Computed values

With r²SCAN+U, we obtain for orthorhombic Li$_8$Mn$_3$Si$_4$O$_{15}$ [Cmc2$_1$, no. 36] a magnetic moment of 0.00 μB per atom. With r²SCAN+rVV10, we obtain for RbAgSnBi2 [P-3m1] a mass density of 7.01 g/cc, an energy relative to competing phases of 32 meV atom⁻¹, an atomization energy per atom of 2.71 eV per atom and a density of states at the Fermi level of 0.13 per eV per atom. Calculations on monoclinic Cu$_5$Ti$_5$Ta$_4$VO$_{25}$ [P2$_1$, no. 4] with r²SCAN yield a mass density of 5.35 g/cc, an energy relative to competing phases of 56 meV atom⁻¹ and an atomization energy per atom of 6.36 eV per atom. Calculations on orthorhombic Mn$_3$Cu$_3$GaGe [Amm2, no. 38] with r²SCAN yield a shear modulus of 42 GPa and a Young's modulus (Y) of 110 GPa. With r²SCAN, we obtain for cubic Ti$_2$CrMn [Fm-3m, no. 225] a bulk elastic modulus of 131 GPa. With r²SCAN, we obtain for BaAu3GaS4 [P-1] an E$_{form}$ of -0.84 eV per atom. Calculations on orthorhombic LiGdHfO$_4$ [Pnnm, no. 58] with r²SCAN yield a mass density of 7.68 g/cc, an energy relative to competing phases of 6 meV atom⁻¹ and an atomization energy per atom of 6.77 eV per atom. Calculations on barringerite (Fe$_2$P) with r²SCAN yield a bulk elastic modulus of 226 GPa. Measurements on it find a bulk modulus of 165 GPa (powder). Calculations on monoclinic NbRuWTe$_6$ [P2$_1$, no. 4] with r²SCAN+rVV10 yield a mass density of 8.09 g/cc, an energy relative to competing phases of 24 meV atom⁻¹, an atomization energy per atom of 4.43 eV per atom and a density of states at the Fermi level of 0.18 per eV per atom. With r²SCAN+rVV10, we obtain for hexagonal Cs$_2$KAs [P6$_3$/mmc, no. 194] an E$_{form}$ of -0.48 eV per atom. With HSE06, we obtain for rhombohedral BeCN$_2$ [R-3m, no. 166] a theoretical minimum direct energy gap of 5.17 eV. With r²SCAN+rVV10, we obtain for a (01-11)-oriented trigonal SrCd$_2$Sb$_2$ surface [P-3m1, no. 164] a surface energy of 0.47 J/m². With PBEsol+U+V, we obtain for monoclinic Na$_2$CuNiF$_6$ [P2$_1$/c, no. 14] (element: Ni) an average linear-response Hubbard U of 7.64 eV, a mean extended Hubbard parameter V for metal–ligand pairs (linear response) of 1.07 eV and a d-orbital contribution to the valence band maximum from PBEsol+U+V of 27 %. With r²SCAN+rVV10, we obtain for orthorhombic ZnSn$_3$Sb$_2$ [Pmma, no. 51] an E$_{form}$ of -0.04 eV per atom. With r²SCAN, we obtain for a (102)-oriented monoclinic CoSi surface [P2$_1$/c, no. 14] (spin-unpolarized) an E$_{vac}$ − E$_F$ of 5.03 eV. Experiment gives CoSi (P213) a work function of 4.87 eV (polycrystal). With r²SCAN, we obtain for monoclinic LaMn$_3$AlN$_4$ [C2/m, no. 12] a highest magnetic moment on any atom of 3.44 Bohr magnetons, a magnetisation μ$_{0M}$ of 0.00 T, a magnitude of the spin polarisation of the Fermi-level density of states of 0.00 % and an energy advantage of parallel spin alignment over the best alternative arrangement of -343 meV per magnetic atom. Calculations on a (0001)-oriented trigonal Ga$_2$V$_3$S$_6$ surface [P-3m1, no. 164] with r²SCAN yield a surface energy of 0.03 J/m². With r²SCAN, we obtain for triclinic CaPt$_2$O$_5$ [P-1, no. 2] (spin-unpolarized) a volume of 13.4 Å^3/atom. With r²SCAN, we obtain for hexagonal Hf$_6$FeSb$_2$ [P-62m, no. 189] a volume of 20.6 Å^3/atom. Calculations on trigonal Cu$_3$FeGaRh$_3$O$_9$ [P3m1, no. 156] with r²SCAN+U yield a shear modulus of 52 GPa and a Young's modulus (Y) of 143 GPa. With HSEsol, we obtain for Cu1 Fe2 Se4 Tl1 [P3$_{1}$] a theoretical band-gap energy of 1.42 eV. Calculations on TiCrGe [P-62m] (j: 0.35, double counting: fixed, bands: r2scan, kelvin: 600) with r²SCAN+DMFT at 600 K with J = 0.35 eV and a fixed double counting, paramagnetic yield an energy gap from paramagnetic DMFT of 0.0 eV, a correlation-induced mass enhancement calculated with DMFT of 1.40, an electronic specific heat coefficient γ per formula unit from dynamical mean-field theory of 20.6 mJ/(mol K²), a largest long-lived local moment along one axis in paramagnetic DMFT of 0.53 Bohr magnetons and a highest DMFT-calculated instantaneous local moment along the quantization axis of 1.83 Bohr magnetons. Calculations on monoclinic SrY$_3$HfN$_5$ [P2$_1$/m, no. 11] with r²SCAN yield an E$_{form}$ of -1.80 eV per atom. With r²SCAN, we obtain for tetragonal Mo$_4$Ir$_5$Ge [P4/mmm, no. 123] a magnetic moment of 0.00 μB per atom. With r²SCAN, we obtain for the (010) surface of Li2BaSn [Pmmn] an E$_{vac}$ − E$_F$ of 2.54 eV. With r²SCAN, we obtain for Mg2ZrAu [Ama2] a magnetic moment of 0.00 μB per atom. With r²SCAN+rVV10, we obtain for a (331)-oriented cubic LiH surface [F-43m, no. 216] (remark: may be polar) a surface energy of 0.82 J/m². With derived from VASP (r²SCAN) and from the RPA on formation and cohesion (on r²SCAN's orbitals), we obtain for YMgIr [Pnma] a discrepancy in energy of formation between the random-phase approximation and the exchange-correlation functional of 0.03 eV per atom. With r²SCAN, we obtain for a (112)-oriented tetragonal AgBiF$_4$ surface [I4$_1$/amd, no. 141] a surface energy of 0.33 J/m². With PBEsol, we obtain for tetragonal YCr$_2$Si$_2$C [P4/mmm, no. 123] (remark: the magnetic order is undecided) a highest magnetic moment on any atom of 0.44 Bohr magnetons, a magnetisation μ$_{0M}$ of 0.15 T, a magnitude of the spin polarisation of the Fermi-level density of states of 33 % and an energy advantage of parallel spin alignment over the best alternative arrangement of 3 meV per magnetic atom. Calculations on monoclinic NaAgXeO$_2$ [P2$_1$/c, no. 14] with r²SCAN yield an E$_{form}$ of -0.62 eV per atom. Calculations on DyPtAu [Cmcm] with r²SCAN yield a volume of 20.0 Å^3/atom.